compound & space group & case & functional & remark & result & measured \\
\hline
Ge₇Si & P4̄3m, No. 215 & - & DFT (r2SCAN) & - & bulk elastic modulus 75 GPa & - \\
Sr2Al2O5 & Ima2 & - & DFT (r2SCAN) & - & bulk elastic modulus 140 GPa & - \\
Zn₃TeSe₂ & Cc, No. 9 & - & DD-r²SCANH with spin-orbit coupling & - & calculated E_gap 2.43 eV & - \\
Ba₆Lu₂W₃O₁₈ (barium lutetium tungsten oxide) & R3̄m, No. 166 & - & hybrid DFT (HSE06) & - & mean atomic volume 14.6 Å^3/atom & volume = 14.50 Å³/atom (diffraction) \\
InGa7As8 & F-43m & - & DFT (r2SCAN) & - & net magnetic moment μ 0.00 Bohr magnetons per atom & - \\
Ti₃GeO₈ & P2/m, No. 10 & - & DFT (r2SCAN) & without LO-TO splitting & highest Γ-point phonon frequency 822 cm^-1 & - \\
Mn₃FeGe₂ (manganese iron germanide) & Ibam, No. 72 & - & r²SCAN+rVV10 & - & maximum atomic magnetic moment μ_max 3.68 μ_B; spontaneous magnetization 0.00 T; spin polarization ratio at the Fermi energy (absolute value) 0.00 %; energy of the lowest non-ferromagnetic order relative to the ferromagnetic state -7 meV per magnetic atom & - \\
Ga4As3Se & I-42m & - & r²SCAN+rVV10 & - & elongation ratio of the Wulff shape 1.14; flatness of the minimum-surface-energy crystal shape 1; area fraction of the dominant facet family in the Wulff shape 38 %; mean specific surface energy of the Wulff polyhedron 0.43 J/m²; E_f of a 5 nm nanoparticle -0.261 eV atom⁻¹; ECS sphericity 0.94 & - \\
Hg₂Cd intermetallic & I4/mmm, No. 139 & - & r²SCAN+rVV10 & - & G-modulus 11 GPa; Young's modulus (Y) 31 GPa & - \\
Co₂₀Al₃B₆ (cobalt aluminum boride) & Fm3̄m, No. 225 & (111)-oriented surface & the study of adsorption in BEEF-vdW (on RPBE's structures) & - & BEEF-vdW error estimate for E_ads(O) 0.27 eV & - \\
YZrSb (yttrium zirconium antimonide) & I4/mmm, No. 139 & - & DFT (r2SCAN) & the magnetic order is undecided & net magnetic moment μ 0.13 Bohr magnetons per atom & - \\
Al7SbSi16O42(O2)3 & P1 & - & r²SCAN+rVV10 & - & G-modulus 40 GPa; Young's modulus (Y) 97 GPa & - \\
SrCaSi (strontium calcium silicide) & Pnma, No. 62 & (100)-oriented surface & DFT (r2SCAN) & - & ionization potential 2.23 eV & - \\
Ga₃O₃N(101̄0) slab & R3̄m, No. 166 & - & DFT (r2SCAN) & - & surface formation energy 1.56 J/m² & - \\
Ca₁₂Ga₁₄O₃₃ (calcium gallium oxide) & I4̄, No. 82 & - & the study of doping limits (r²SCAN, against HSE06's band edges) & - & p-type Fermi-level pinning energy above the valence-band maximum 1.37 eV & - \\
TaBeGa intermetallic & C2/m, No. 12 & (001)-oriented surface & DFT (r2SCAN) & - & surface formation energy 2.23 J/m² & - \\